Calculated properties

We ran LDA on Pb₂Se₃ (#167) and found that its N(E) within ~0.2 eV of EF is 0.872 states/eV per atom. We ran PBEsol on Ga₄Zn₂ZrHf (#139) ((110) in-plane biaxial strain of -0.5%) and found that its N(E) within ~0.2 eV of EF is 0.259 states/eV per atom, its energy relative to the unstrained structure is 0.697 meV/atom and its average in-plane normal stress (+ tensile, − compressive) is -1.267 GPa. When Al₅Pt₄Ni (#156) is calculated with LDA, the N(E) within ~0.2 eV of EF is 0.411 states/eV per atom. We ran PBEsol on Al₃CuNi₄ (#123) and found that its N(E) within ~0.2 eV of EF is 0.516 states/eV per atom. When PdTe5 (C2/m) (-2% biaxial strain in the (001) plane) is calculated with PBEsol (remark: doubtful: it relaxed to a cell whose proportions differ from the given one's by over 8%), the N(E) within ~0.2 eV of EF is 0.354 states/eV per atom, the energy relative to the unstrained structure is 4.959 meV/atom and the average in-plane normal stress (+ tensile, − compressive) is -1.274 GPa. When Heusler AlCo₂Nb is calculated with SCAN, the N(E) within ~0.2 eV of EF is 0.206 states/eV per atom, the Fermi velocity averaged over the Fermi surface is 4.738 10⁵ m/s, the spin polarisation of the electronic states near the Fermi level is 99.94 % and the largest atomic spin magnetic moment is 1.195 μ_B. Experiment gives it an ordered moment of 0.67 μB (for Co). We ran TPSS on Ru₂MoTi (#123) ((100) in-plane biaxial strain of -0.8%) (remark: doubtful: the average over energy may be far from the value at the Fermi level itself, and can even change the other way) and found that its N(E) within ~0.2 eV of EF is 0.741 states/eV per atom. When BaAs₃ (#12) (under uniaxial strain of -2% in the [001] direction) is calculated with PBEsol, the N(E) within ~0.2 eV of EF is 0.107 states/eV per atom, the energy relative to the unstrained structure is 1.836 meV/atom and the uniaxial stress (tension positive) is -1.104 GPa. We ran r²SCAN+D3(BJ) on LiY2Cu2 (P4/mbm) (remark: doubtful) and found that its N(E) within ~0.2 eV of EF is 0.793 states/eV per atom. We ran r²SCAN+rVV10 on AlPtLaO₆ (#149) ((101̄0) in-plane biaxial strain of -3%) and found that its N(E) within ~0.2 eV of EF is 0.854 states/eV per atom. We ran LDA on TaMoS₄ (#187) (under uniaxial strain of -0.5% in the [0001] direction) and found that its N(E) within ~0.2 eV of EF is 0.408 states/eV per atom, its energy relative to the unstrained structure is 0.115 meV/atom and its uniaxial stress (tension positive) is -0.434 GPa. When Sn₂PSe₂ (#166) (under uniaxial strain of -1.6% in the [112̄0] direction) is calculated with r²SCAN+D3(BJ), the N(E) within ~0.2 eV of EF is 0.221 states/eV per atom, the energy relative to the unstrained structure is 2.058 meV/atom and the uniaxial stress (tension positive) is -1.783 GPa.